Computed values

Task: estimate the PBEsol result for Ga3In3SbAs5 in #25.
Answer: V/N 26.3 Å3/atom

Task: estimate the HSEsol result for RhIr2Mg6 in #164.
Answer: V/N 16.0 Å3/atom

Task: estimate the r2SCAN result for rock-salt InN in Fm-3m (+1.5% uniaxial strain along [110]).
Answer: V/N 12.7 Å3/atom
Experimentally, unstrained InN (P63mc) has a volume of 15.39 Å³/atom (diffraction).

Task: estimate the PBEsol result for InAu2 in #227.
Answer: V/N 19.7 Å3/atom

Q: What does vdW-DF give for WSi2C3 in #156?
A: The V/N is 11.7 Å3/atom.

Q: What does optB88-vdW give for ordered Cd0.8Zn0.2Se in #119?
A: The V/N is 28.3 Å3/atom.

Q: What does MS-B86bl give for Ga4La in #139?
A: The V/N is 20.7 Å3/atom.

Q: What does HSE12s give for LaAuGa6 in P4/mmm (at 15 GPa)?
A: The V/N is 17.4 Å3/atom.

Q: What does PBEsol give for Cd4S2SeTe in I-42m?
A: The V/N is 27.7 Å3/atom.

Q: What does LDA give for RuNbSb half-Heusler?
A: The V/N is 18.7 Å3/atom.

Q: What does BEEF-vdW give for K2AlTlTe4 in I-42m?
A: The V/N is 36.2 Å3/atom.

Q: What does PBEsol give for MoN2 in #194 (-2.4% [11-20] uniaxial strain)?
A: The V/N is 9.2 Å3/atom.

Task: estimate the BLYP result for Al2CaSe4 in #66.
Answer: V/N 27.7 Å3/atom

Q: What does HSEsol+SOC give for Ti2VBi in P4/mmm?
A: The V/N is 17.0 Å3/atom.

Task: estimate the Stillinger-Weber (force field) result for Zn2HgS2Se in #44.
Answer: V/N 22.4 Å3/atom

Q: What does vdW-DF-cx give for Ga2BaSe4 in #66?
A: The V/N is 28.7 Å3/atom.

Task: estimate the r2SCAN result for TaScB4 in #191.
Answer: V/N 9.4 Å3/atom

Task: estimate the r2SCAN+D3(BJ) result for Mg2Zn3Te5 in I-4m2.
Answer: V/N 30.1 Å3/atom

Q: What does r2SCAN+rVV10+SOC give for BaRhIrSn2 in I-4m2?
A: The V/N is 23.7 Å3/atom.

Q: What does LDA give for SrBa2NAs in #123?
A: The V/N is 28.3 Å3/atom.

Task: estimate the PET-MAD-S 1.6 (machine-learned potential) result for Al4In4NAs7 in #160.
Answer: V/N 23.8 Å3/atom

Task: estimate the r2SCAN+D3(BJ)-ATM result for AlInSrTe4 in #125.
Answer: V/N 35.0 Å3/atom

Q: What does PBEsol give for Ga2Mg3O6 in #160 ((0001) in-plane biaxial strain of -1.6%)?
A: The V/N is 10.9 Å3/atom.

Q: What does SevenNet-l3i5 (machine-learned potential) give for Co3Al in Fm-3m?
A: The V/N is 11.3 Å3/atom.